Simulation summary

Formula, Symmetry, Case, Functional, Remark, Result, experimental value
rhombohedral BiSbTe3, R3m, "sheet, 1 ML", revPBE+D3, -, ionization energy 5.02 eV, -
orthorhombic Zr4CN(010) surface, Cmmm, thickness t = 7.7 Å, PBEsol, -, mean NN distance 2.235 angstrom; slab thickness between the outermost nuclei 6.715 angstrom; minimum distance between any two atoms 2.193 angstrom, -
FeB-type YNi, Pnma, "(001) surface, 5.5 Å film", PBE, -, specific surface energy 1.20 J m⁻², -
2H-SnS2, -, "sheet, 1 ML", HSE06@PBE, -, theoretical VBM–CBM gap 2.38 eV, SnS2 (P-3m1): band gap = 2.27 eV (monolayer)
B2 CoFe(110) surface, Pm-3m, thickness t = 6.0 Å, LDA, doubtful: it includes the strain energy of another functional's geometry, specific surface energy 3.41 J m⁻², -
monoclinic ordered W0.5Mo0.5S2, C2/m, "sheet, N = 2 layers", HSE06, -, theoretical VBM–CBM gap 1.87 eV, "W0.5Mo0.5S2 (alloy, P63/mmc): band gap = 2.2 eV (1 layer, 300 K, scanning tunnelling spectroscopy)"
tetragonal WMo2, I4/mmm, -, r²SCAN, -, density of electronic states g(E) within roughly 0.2 eV on either side of the Fermi level 0.512 states/eV per atom; mean Fermi velocity ⟨vF⟩ 7.423 10⁵ m/s, -
monoclinic NaCr2S4(110) surface, P2/m, thickness t = 9.0 Å, PBE, -, workfunction 5.03 eV, -
MgO, -, "neutral H interstitial (H_i), 32-site supercell, μ_O at the O-rich limit", LAK, doubtful: it includes the strain energy of another functional's geometry, formation enthalpy 4.17 eV, -
monoclinic Ga2Al2N3Sb, Pm, -, r²SCAN, -, cell length a 4.525 angstrom; b-axis length 3.191 angstrom; cell length c 8.235 angstrom, -
wurtzite AgBr, P63mc, "(11-20) surface, 13.1 Å film", PBEsol, -, CBM depth below vacuum 4.66 eV, AgBr (Fm-3m): electron affinity = 3.5 eV
hexagonal KCo2In9, P6/mmm, -, LDA, -, density of electronic states g(E) within roughly 0.4 eV on either side of the Fermi level 0.302 states/eV per atom, -
orthorhombic CaCo2O4, Cmcm, -, PET-OMat-S (machine-learned potential), -, V/N 10.7 Å3/atom, -
CdZnSSe, R3m, "(11-20) surface, 4.1 Å film", PBEsol, -, ionization energy 5.89 eV, -
PdTa2TeS2Se3, -, sheet, r²SCAN, -, density of electronic states g(E) within roughly 0.4 eV on either side of the Fermi level 0.134 states/eV per atom, -
monoclinic Ge4Si3C3, Cm, "Al substituting for Ge (Al_Ge) (site 3 of 4), sublattice concentration 1/12", r²SCAN+D3(BJ), -, density of electronic states g(E) within roughly 0.4 eV on either side of the Fermi level 0.179 states/eV per atom, -
trigonal Ta2HfNbCo6Ga2, P3m1, -, PBE, -, formation enthalpy -0.30 eV atom⁻¹, -
Na3AgO, R-3m, "Cu substituting for Ag, 1 in 7", PBEsol, -, cell length a 6.494 angstrom; cell length c 7.950 angstrom; average distance from the dopant site to its 12 nearest neighbors 3.233 angstrom; change in average atomic volume -0.402 %, -
MnZn, Pm-3m, "Ga substituting for Zn, 6.25% Ga", PBEsol, -, cell length a 2.934 angstrom; average distance from the dopant site to its 8 nearest neighbors 2.530 angstrom; change in average atomic volume -0.212 %, -
orthorhombic ordered Si0.375Ge0.625, Pmm2, "neutral Si vacancy (V_Si) (next to 3 Ge and 1 Si), in-plane biaxial strain of +0.75%, (100) orientation (pseudocubic {110}), 32-atom simulation cell, Ge-rich growth conditions", SCAN, doubtful: it includes the strain energy of another functional's geometry, formation enthalpy 3.51 eV, -
rhombohedral BiSbSe2Te, R3m, -, r²SCAN+rVV10, -, harmonic average of the effective mass of holes over crystal directions 0.300 mₑ, -
monoclinic ordered Hf0.5Ti0.5Si(010) surface, P2_1/m, thickness t = 7.3 Å, LDA, -, workfunction 4.02 eV, -
C, -, sheet, PBEsol, -, workfunction 4.31 eV, -
monoclinic NiAlF5, C2/m, "Ge substituting for Al (Ge_Al), sublattice concentration 1/4", LDA+U, -, net magnetic moment of the simulation cell (spin only) 1 Bohr magnetons; maximum atom-resolved spin moment 1.867 Bohr magnetons, -